DFT results

NaCl-type Al<sub>0.75</sub>Sc<sub>0.25</sub>N with Ge on 12.5% of cation sites, compensated by 4.17% cation-site vacancies, stress-free, one quasi-random Al28Sc12Ge6N48 cell; DFT (r2SCAN) (remark: not checked against measurements); lattice constant a: 4.194 Å
KIn4 [I4/mmm]; DFT (r2SCAN); lattice constant a: 4.860 Å; lattice constant c: 12.711 Å
wurtzite AlN with B on 16.7% of the cation sites, with the dopants confined to every second basal plane, stress-free, Al40B8N48 cell; DFT-LDA (remark: not checked against measurements); lattice constant a: 3.023 Å; lattice constant c: 4.803 Å
GaN (wurtzite), Sc content 50% of cation sites, (0001) film at -3% biaxial strain, one quasi-random Ga24Sc24N48 cell; DFT (PBEsol) (remark: not checked against measurements); lattice constant a: 3.279 Å; lattice constant c: 5.322 Å
wurtzite ZnO co-doped with Na (16.7% of cation sites) and Al (16.7% of cation sites), stress-free, one quasi-random Zn32Na8Al8O48 cell; hybrid DFT (HSE06) (remark: not checked against measurements); lattice constant a: 3.277 Å; lattice constant c: 5.211 Å
SnSr [Cmcm], axes c < a < b; DFT (PBEsol); lattice constant a: 5.004 Å; lattice constant b: 12.004 Å; lattice constant c: 4.477 Å [measured: a = 5.033, b = 12, c = 4.493 Å (diffraction, on the paper's own axes)]
vacancy-compensated Gd-doped Pca2₁ ZrO<sub>2</sub>, Gd on 6.25% of cation sites and vacancies on 1.56% of O sites, (001) film at +2% biaxial strain, one quasi-random Zr30Gd2O63 cell; DFT (r2SCAN) (remark: not checked against measurements); lattice constant a: 5.398 Å; lattice constant b: 5.201 Å; lattice constant c: 5.080 Å
layered hexagonal (held flat) GaN with Zn on 12.5% of the cation sites and Ti on 12.5% of the cation sites, stress-free, one quasi-random Ga36Zn6Ti6N48 cell; DFT-LDA (remark: not checked against measurements); lattice constant a: 3.304 Å; lattice constant c: 4.612 Å
180° domain boundary on (10-10) in wurtzite Al<sub>0.926</sub>Mg<sub>0.037</sub>Ti<sub>0.037</sub>N, the zigzag inversion boundary IDB*, one random arrangement of 216 sites; r²SCAN+rVV10; lattice constant a (of a single domain): 3.121 Å; lattice constant c (of a single domain): 4.982 Å
layered hexagonal (held flat) AlN with La on 16.7% of the cation sites, clamped to the wurtzite phase's (0001) plane at +1% biaxial strain, one quasi-random Al40La8N48 cell; DFT (r2SCAN) (remark: not checked against measurements); lattice constant a: 3.283 Å; lattice constant c: 5.041 Å
perovskite compound CaHfO<sub>3</sub>, (001) film at 0% biaxial strain, space group P21/m, pseudocubic axes a ≤ b; DFT-LDA (remark: not checked against measurements; functionals give different space groups); lattice constant a: 3.938 Å; lattice constant b: 3.938 Å; lattice constant c: 3.942 Å; volume per formula unit: 61.07 Å³; mean bond angle at the anions that join octahedra: 144.9 degrees; largest deviation of a cell angle from 90°: 2.0 degrees
8-formula-unit CaTiO<sub>3</sub> perovskite supercell with 6 Zr substituted for Ti, one quasi-random cell, stress-free, space group P21, pseudocubic axes a ≤ b ≤ c; DFT-LDA (remark: not checked against measurements); lattice constant a: 3.909 Å; lattice constant b: 3.909 Å; lattice constant c: 3.922 Å; volume per formula unit: 59.89 Å³; mean bond angle at the anions that join octahedra: 145.7 degrees; largest deviation of a cell angle from 90°: 2.0 degrees
perovskite compound KTaO<sub>3</sub>, (001) film at -2% biaxial strain, space group P4mm, pseudocubic axes a ≤ b; DFT (PBEsol) (remark: not checked against measurements); lattice constant a: 3.907 Å; lattice constant b: 3.907 Å; lattice constant c: 4.060 Å; volume per formula unit: 61.97 Å³; mean bond angle at the anions that join octahedra: 174.6 degrees
wurtzite GaN with Ca on 8.33% of the cation sites and Hf on 8.33% of the cation sites, (0001) film at -2% biaxial strain, one quasi-random Ga40Ca4Hf4N48 cell; DFT (r2SCAN) (remark: not checked against measurements); lattice constant a: 3.204 Å; lattice constant c: 5.311 Å
Pd<sub>2</sub>Ca<sub>2</sub>Ge [Fdd2], axes c < a < b; DFT (r2SCAN); lattice constant a: 9.953 Å; lattice constant b: 15.517 Å; lattice constant c: 5.550 Å
vacancy-compensated Dy-doped Pca2₁ ZrO<sub>2</sub>, Dy on 6.25% of cation sites and vacancies on 1.56% of O sites, stress-free, one quasi-random Zr30Dy2O63 cell; r²SCAN+rVV10 (remark: not checked against measurements); lattice constant a: 5.283 Å; lattice constant b: 5.077 Å; lattice constant c: 5.112 Å
sphalerite-type GaN with Ca and Zr occupying 12.5% and 12.5% of the cation sublattice, respectively, stress-free, one quasi-random Ga36Ca6Zr6N48 cell; DFT (r2SCAN) (remark: not checked against measurements); lattice constant a: 4.653 Å
Al<sub>0.67</sub>Sc<sub>0.33</sub>N (wurtzite), Gd content 12.5% of cation sites, stress-free, one quasi-random Al26Sc16Gd6N48 cell; DFT-LDA (remark: not checked against measurements); lattice constant a: 3.348 Å; lattice constant c: 4.950 Å
OsZrSi [Pnma], axes b < a < c; DFT (r2SCAN); lattice constant a: 6.444 Å; lattice constant b: 4.070 Å; lattice constant c: 7.408 Å
layered hexagonal (held flat) Al0.67Sc0.33N with Mg on 2.08% of the cation sites and Hf on 2.08% of the cation sites, stress-free, one quasi-random Al30Sc16HfMgN48 cell; DFT (PBEsol) (remark: not checked against measurements); lattice constant a: 3.448 Å; lattice constant c: 4.289 Å
wurtzite AlN co-doped with Zn (25% of cation sites) and Ta (12.5% of cation sites), stress-free, one quasi-random Al30Zn12Ta6N48 cell; hybrid DFT (HSE06) (remark: not checked against measurements); lattice constant a: 3.195 Å; lattice constant c: 5.079 Å
NaCl-type AlN with Ge on 6.25% of cation sites, compensated by 2.08% cation-site vacancies, stress-free, one quasi-random Al44Ge3N48 cell; r²SCAN+rVV10 (remark: not checked against measurements); lattice constant a: 4.043 Å
polar orthorhombic (Pca21) HfO2 with Si on 6.25% of the cation sites, (001) film at +1% biaxial strain, one quasi-random Hf30Si2O64 cell; r²SCAN+rVV10 (remark: not checked against measurements; the polar phase is strongly distorted); lattice constant a: 5.323 Å; lattice constant b: 5.037 Å; lattice constant c: 4.996 Å
sphalerite-type AlN with Mg and Zr occupying 25% and 25% of the cation sublattice, respectively, stress-free, one quasi-random Al24Mg12Zr12N48 cell; r²SCAN+rVV10 (remark: not checked against measurements); lattice constant a: 4.602 Å